Simulation summary

1. rhombohedral BeZn$_3$SeTe$_3$ (R3m): GW (G0W0@HSE06) computed band gap E$_g$ 2.40 eV
2. GaAlP2 (P3m1), +1% uniaxial strain along [11-20]: PBEsol on HSE06 bands + spin-orbit coupling electron mobility averaged over all directions at room temperature 468.7 cm²/(V s), electron mobility μ$_e$ in the loading direction at room temperature 703.6 cm²/(V s), average μ$_e$ perpendicular to the stress direction at room temperature 351.2 cm²/(V s), direction-averaged hole drift mobility at room temperature 233.4 cm²/(V s), 300 K mobility of holes averaged over directions perpendicular to the stress 282.1 cm²/(V s)
3. rhombohedral AlN (R3m), P = 7.5 GPa: PBEsol atomic volume 10.1 Å³/atom [observed: AlN (P63mc) at ambient pressure: volume 10.43 Å³/atom (diffraction)]
4. tetragonal HfTaIr$_4$Zn$_2$ (P4/mmm): r²SCAN atomic volume 15.2 Å³/atom
5. Ti3VCN3 (Pmm2): PBEsol atomic volume 9.2 Å³/atom
6. rhombohedral NaAlSe$_2$ (R3m): LDA formation energy from the elements -1.02 eV atom⁻¹
7. rhombohedral Pb$_2$Mg$_2$S$_3$Se (R$\bar{3}$m): PBEsol (remark: doubtful: the gap is so narrow that the bands may be inverted) CBM effective mass 0.32 m₀
8. monoclinic Mn$_4$S$_3$Te (Cm), at the lattice parameters of Cd$_4$S$_3$Te: PBEsol+DMFT max. long-lived d moment (PM state) 4.865 Bohr magnetons, largest instantaneous d-electron local moment 4.879 Bohr magnetons
9. rhombohedral GaN (R3m), P = 7.5 GPa: N12 average high-frequency dielectric constant 5.449, directionally averaged long-wavelength refractive index 2.334, linear birefringence (e-ray index minus o-ray index) 0.015 [observed: GaN (P63mc) at ambient pressure: electronic permittivity 5.5; GaN (wurtzite, P63mc) at ambient pressure: refractive index 2.33 (visible range)]
10. trigonal CoNiCuSn$_2$ (P3m1), biaxial ε$_∥$ = +2%, (11$\bar{2}$0) plane: HISS DOS within ~0.2 eV of E$_F$ 0.358 states/eV per atom, strain energy per atom 8.675 meV atom⁻¹, mean biaxial stress (tension positive) 4.367 GPa
11. rhombohedral Cs$_4$PI (R$\bar{3}$m): PET-OMat-S (machine-learned potential) lowest q = 0 optical phonon frequency ν$_{opt}$ (minus sign if imaginary) 22.54 cm⁻¹
12. rocksalt HfC (Fm$\bar{3}$m), uniaxially strained by +0.5% along [110]: r²SCAN DOS within ~0.2 eV of E$_F$ 0.121 states/eV per atom, polarization-averaged intraband plasma energy 3.706 eV, direction-averaged ρλ 27.44 10⁻¹⁶ Ω m², strain energy per atom 0.435 meV atom⁻¹, uniaxial stress σ (positive in tension) 2.267 GPa
13. orthorhombic TaW$_3$Mo$_4$ (Pmmm): HSE06 Θ$_D$ (elastic) 422.4 K
14. rhombohedral CdGaAsS (R3m): LDA harmonic mean of the directional hole effective masses 0.100 m₀, G$_H$ 31.16 GPa, Young's modulus (Voigt–Reuss–Hill average) 81.74 GPa, single-crystal elastic constant C11 119.3 GPa, single-crystal elastic constant C12 49.13 GPa
15. tetragonal Hf$_3$TiRh$_2$ (P4mm), biaxial ε$_∥$ = -1.5%, (001) plane: PBEsol DOS within ~0.2 eV of E$_F$ 0.646 states/eV per atom, strain energy per atom 5.279 meV atom⁻¹, mean biaxial stress (tension positive) -3.154 GPa
16. hexagonal perovskite Ba$_5$Nb$_4$O$_{15}$: r2SCAN+D3(BJ) formation energy from the elements -3.25 eV atom⁻¹